With DFT (r2SCAN), we obtain for rock-salt ZrN in Fm$\bar{3}$m, cubic ((001) in-plane biaxial strain of +1.2%) a basal-plane ρ$_e$-ph at 300 K of 17.30 μΩ-cm, a c-axis electron-phonon resistivity at 300 K of 14.33 μΩ-cm, an electron-phonon coupling constant λ of 0.908 and an electron MFP at 300 K of 4.320 nm. As measured, unstrained ZrN (Fm-3m) has an electron–phonon coupling constant of 0.67. As measured, unstrained ZrN (NaCl type, Fm-3m) has a resistivity of 14 μΩ cm. As measured, unstrained ZrN (cubic (A1), Fm-3m) has a resistivity of 13.6 μΩ cm.

Calculations on face-centered cubic Al (+1% uniaxial strain parallel to [001]) with DFT (r2SCAN) yield a basal-plane ρ$_e$-ph at 300 K of 2.167 μΩ-cm, a c-axis electron-phonon resistivity at 300 K of 2.148 μΩ-cm, an electron-phonon coupling constant λ of 0.379 and an electron MFP at 300 K of 26.82 nm. Experiment gives unstrained Al (Fm-3m) a resistivity of 2.6 μΩ cm (bulk), a resistivity of 2.655 μΩ cm (293 K, 99.996% purity) and an electron–phonon coupling constant of 0.38 (by McMillan's formula, inverted McMillan formula from Tc and the Debye temperature).

With DFT (PBEsol), we obtain for CuAl2-type AgIn$_2$ (pressure: 1 GPa) a basal-plane ρ$_e$-ph at 300 K of 9.147 μΩ-cm, a c-axis electron-phonon resistivity at 300 K of 10.49 μΩ-cm, an electron-phonon coupling constant λ of 0.588 and an electron MFP at 300 K of 10.40 nm.

Calculations on trigonal HfMoC in P3m1, trigonal with DFT (r2SCAN) (remark: doubtful) yield a basal-plane ρ$_e$-ph at 300 K of 122.2 μΩ-cm, a c-axis electron-phonon resistivity at 300 K of 167.9 μΩ-cm, an electron-phonon coupling constant λ of 0.461 and an electron MFP at 300 K of 2.744 nm.

Calculations on trigonal Zr$_2$TiC$_3$ in P$\bar{3}$m1, trigonal with DFT (PBEsol) yield a basal-plane ρ$_e$-ph at 300 K of 17.42 μΩ-cm, a c-axis electron-phonon resistivity at 300 K of 15.32 μΩ-cm, an electron-phonon coupling constant λ of 0.191 and an electron MFP at 300 K of 19.40 nm.

Calculations on Ti$_2$AlN MAX phase with DFT (r2SCAN) yield a basal-plane ρ$_e$-ph at 300 K of 16.16 μΩ-cm, a c-axis electron-phonon resistivity at 300 K of 24.27 μΩ-cm, an electron-phonon coupling constant λ of 0.282 and an electron MFP at 300 K of 8.197 nm. In experiments on it, the resistivity is 39 μΩ cm (295 K) and the resistivity is 25 μΩ cm (MAX phase, 300 K, residual resistivity ratio 8.5).

With DFT (r2SCAN), we obtain for trigonal MoVC$_2$ in P$\bar{3}$m1, trigonal a basal-plane ρ$_e$-ph at 300 K of 46.31 μΩ-cm, a c-axis electron-phonon resistivity at 300 K of 45.20 μΩ-cm, an electron-phonon coupling constant λ of 1.124 and an electron MFP at 300 K of 1.810 nm.

With DFT (PBEsol), we obtain for NiAs-type PtSn ((0001) in-plane biaxial strain of -1.2%) a basal-plane ρ$_e$-ph at 300 K of 6.213 μΩ-cm, a c-axis electron-phonon resistivity at 300 K of 13.58 μΩ-cm, an electron-phonon coupling constant λ of 0.347 and an electron MFP at 300 K of 14.30 nm.

Calculations on LiPt in P-6m2 with DFT (PBEsol) yield a basal-plane ρ$_e$-ph at 300 K of 3.248 μΩ-cm, a c-axis electron-phonon resistivity at 300 K of 11.83 μΩ-cm, an electron-phonon coupling constant λ of 0.188 and an electron MFP at 300 K of 25.16 nm.

Calculations on δ′-NbN in P63/mmc (at 4 GPa) with DFT (r2SCAN) yield a basal-plane ρ$_e$-ph at 300 K of 18.51 μΩ-cm, a c-axis electron-phonon resistivity at 300 K of 14.84 μΩ-cm, an electron-phonon coupling constant λ of 0.181 and an electron MFP at 300 K of 16.09 nm. Experimentally, NbN (Fm-3m) at ambient pressure has an electron–phonon coupling constant of 0.906 (by McMillan's formula). Experimentally, NbN (phase not stated) at ambient pressure has a resistivity of 78 μΩ cm and a resistivity of 58 μΩ cm.

Calculations on trigonal CuIr in P$\bar{3}$m1, trigonal (same cell size and shape as RuIr) with DFT (PBEsol) yield a basal-plane ρ$_e$-ph at 300 K of 13.53 μΩ-cm, a c-axis electron-phonon resistivity at 300 K of 13.05 μΩ-cm, an electron-phonon coupling constant λ of 0.358 and an electron MFP at 300 K of 6.122 nm.

With DFT (PBEsol), we obtain for trigonal Pt$_2$Cu in P$\bar{3}$m1, trigonal a basal-plane ρ$_e$-ph at 300 K of 5.940 μΩ-cm, a c-axis electron-phonon resistivity at 300 K of 7.169 μΩ-cm, an electron-phonon coupling constant λ of 0.283 and an electron MFP at 300 K of 10.89 nm.

With DFT (PBEsol), we obtain for D022 TaAl$_3$ in I4/mmm, tetragonal (remark: doubtful) a basal-plane ρ$_e$-ph at 300 K of 24.33 μΩ-cm, a c-axis electron-phonon resistivity at 300 K of 22.42 μΩ-cm, an electron-phonon coupling constant λ of 0.120 and an electron MFP at 300 K of 30.02 nm. Measurements on TaAl3 (I4/mmm) find a resistivity of 141.9 μΩ cm.

Calculations on hexagonal NbB$_2$ with DFT (PBEsol) (remark: doubtful) yield a basal-plane ρ$_e$-ph at 300 K of 8.598 μΩ-cm, a c-axis electron-phonon resistivity at 300 K of 8.376 μΩ-cm and an electron-phonon coupling constant λ of 0.685. Experiment gives it a resistivity of 32 μΩ cm (AlB2 type, 298 K), a resistivity of 32 μΩ cm (300 K) and an electron–phonon coupling constant of 0.36 (polycrystal, by McMillan's formula, McMillan formula from calorimetric Tc and Debye temperature).

Calculations on tetragonal NaAlSi in P4/nmm, tetragonal ((001) in-plane biaxial strain of +2%) with DFT (PBEsol) (remark: doubtful) yield a basal-plane ρ$_e$-ph at 300 K of 59.13 μΩ-cm, a c-axis electron-phonon resistivity at 300 K of 1629 μΩ-cm, an electron-phonon coupling constant λ of 0.324 and an electron MFP at 300 K of 6.663 nm. In the lab, unstrained NaAlSi (anti-PbFCl type, tetragonal, P4/nmm) shows a resistivity of 900 μΩ cm (single crystal, in the basal plane, 300 K, four-terminal resistivity). In the lab, unstrained NaAlSi (tetragonal anti-PbFCl type, P4/nmm) shows a resistivity of 19700 μΩ cm (along c, 300 K, electrical transport).

With DFT (PBEsol), we obtain for tetragonal LaCu$_2$Si$_2$ in I4/mmm, tetragonal a basal-plane ρ$_e$-ph at 300 K of 12.02 μΩ-cm, a c-axis electron-phonon resistivity at 300 K of 11.58 μΩ-cm, an electron-phonon coupling constant λ of 0.249 and an electron MFP at 300 K of 13.93 nm.

Calculations on cubic Laves phase ZrZn$_2$ (-3% uniaxial strain parallel to [001]) with DFT (r2SCAN) (remark: doubtful) yield a basal-plane ρ$_e$-ph at 300 K of 88.68 μΩ-cm, a c-axis electron-phonon resistivity at 300 K of 102.1 μΩ-cm and an electron MFP at 300 K of 1.333 nm.

With DFT (r2SCAN), we obtain for rhombohedral Zr$_2$CN in R$\bar{3}$m, rhombohedral a basal-plane ρ$_e$-ph at 300 K of 12.60 μΩ-cm, a c-axis electron-phonon resistivity at 300 K of 13.23 μΩ-cm, an electron-phonon coupling constant λ of 0.489 and an electron MFP at 300 K of 8.668 nm.

With DFT (r2SCAN), we obtain for AlB2-type TiB$_2$ in P6/mmm, hexagonal (pressure: 4.5 GPa) a basal-plane ρ$_e$-ph at 300 K of 6.006 μΩ-cm, a c-axis electron-phonon resistivity at 300 K of 7.577 μΩ-cm, an electron-phonon coupling constant λ of 0.125 and an electron MFP at 300 K of 39.71 nm. Experiment gives TiB2 (P6/mmm) at ambient pressure a resistivity of 7 μΩ cm and a resistivity of 6.5 μΩ cm (single crystal, along c, 293 K).

Calculations on cubic Ni$_3$Si in Pm$\bar{3}$m, cubic (+1.6% uniaxial strain parallel to [111]) with DFT (PBEsol) (remark: doubtful) yield a basal-plane ρ$_e$-ph at 300 K of 37.71 μΩ-cm, a c-axis electron-phonon resistivity at 300 K of 39.35 μΩ-cm, an electron-phonon coupling constant λ of 0.112 and an electron MFP at 300 K of 10.54 nm. Measurements on unstrained Ni3Si (Pm-3m) find a resistivity of 93 μΩ cm (293 K) and a resistivity of 80 μΩ cm (295 K, lower end of the range 80–90 quoted in a review's table).

With DFT (PBEsol), we obtain for tetragonal Ru$_2$Al$_3$ in I4/mmm, tetragonal a basal-plane ρ$_e$-ph at 300 K of 6.739 μΩ-cm, a c-axis electron-phonon resistivity at 300 K of 22.51 μΩ-cm, an electron-phonon coupling constant λ of 0.165 and an electron MFP at 300 K of 21.36 nm.

Calculations on rhombohedral Ti$_2$CN in R3m, rhombohedral (same cell size and shape as Hf$_2$CN) with DFT (PBEsol) yield a basal-plane ρ$_e$-ph at 300 K of 29.32 μΩ-cm, a c-axis electron-phonon resistivity at 300 K of 28.06 μΩ-cm, an electron-phonon coupling constant λ of 0.375 and an electron MFP at 300 K of 5.151 nm.

With DFT (PBEsol), we obtain for hexagonal IrRu$_5$ in P$\bar{6}$m2, hexagonal a basal-plane ρ$_e$-ph at 300 K of 7.116 μΩ-cm, a c-axis electron-phonon resistivity at 300 K of 7.129 μΩ-cm, an electron-phonon coupling constant λ of 0.420 and an electron MFP at 300 K of 8.088 nm.

With DFT (PBEsol), we obtain for hcp Zn (pressure: 15 GPa) a basal-plane ρ$_e$-ph at 300 K of 3.296 μΩ-cm, a c-axis electron-phonon resistivity at 300 K of 3.126 μΩ-cm, an electron-phonon coupling constant λ of 0.238 and an electron MFP at 300 K of 29.99 nm. In experiments on Zn (P63/mmc) at ambient pressure, the electron–phonon coupling constant is 0.38 (by McMillan's formula, from measured Tc with mu* = 0.13). In experiments on Zn (hcp, P63/mmc) at ambient pressure, the resistivity is 6.16 μΩ cm (single crystal, along c, 293 K). In experiments on Zn (hexagonal, P63/mmc) at ambient pressure, the resistivity is 5.9 μΩ cm (single crystal, in the basal plane, 298 K).